| Compound | Space group | Case | Method | Result | measured |
|---|---|---|---|---|---|
| cubic Cu₃TiSe₄ | P-43m, #215 | - | anisotropic Eliashberg theory in PBEsol | superconducting transition temperature from anisotropic Eliashberg theory 0.9 K | - |
| cubic Ca₃BiCl₃ | Pm-3m, #221 | - | r2SCAN+rVV10 | cell volume per atom 30.3 Å³/atom | - |
| PaHfMo2 | Fm-3m | - | PBEsol, fully quasi-harmonic | direction-averaged CLTE (PBEsol, full QHA, T = 300 K) 9.6 10⁻⁶/K | - |
| orthorhombic MnS₂ | Pnnm, #58 | - | hybrid DFT (HSE06) | computed VBM–CBM gap 1.09 eV | MnS2 (Pa-3): band gap = 2.0 eV (approximate value quoted from Zhou et al.) |
| orthorhombic TaRhGe | Pnma, #62 | - | a learned potential, Reuss's bound at 300 K, on a structure that the potential relaxed and DFT didn't | K_R (300 K, MLIP) 226 GPa | - |
| cubic Pt₂Cu₂H | Fd-3m, #227 | - | DFT (r2SCAN) | magnetic moment 0.00 μB per atom | - |
| trigonal LaAl₂Ge₂ | P-3m1, #164 | element: Ge | PBEsol, harmonic | DFT-PBEsol per-axis ⟨u²⟩^(1/2) of Ge at T = 298 K 0.088 angstrom | - |
| chalcopyrite ZnGeP₂ | I-42d, #122 | - | r2SCAN with independent particles and r2SCAN's gap | independent-particle electronic dielectric constant 10.82; variation of the optical absorption onset with polarisation 0.07 eV | electronic permittivity = 10.07 (chalcopyrite) |
| chalcopyrite CuAlTe₂ | - | - | hybrid DFT (HSE06) | computed VBM–CBM gap 2.22 eV | band gap = 2.06 eV (chalcopyrite, 300 K) |
| tetragonal Sc₃Ti₂N₅ | I4/mmm, #139 | - | DFT (r2SCAN) | heat of formation -2.06 eV per atom | - |
| orthorhombic CsPbSb | Imm2, #44 | - | Slack's formula on r2SCAN+rVV10's elastic constants | lattice thermal conductivity at 300 K from the Slack model 1.1 W/mK | - |
| monoclinic NbS₂Cl₂ | C2/m, #12 | - | r2SCAN+D4 | computed VBM–CBM gap 1.67 eV | band gap = 1.89 eV (single crystal, 298 K, indirect, optical absorption) |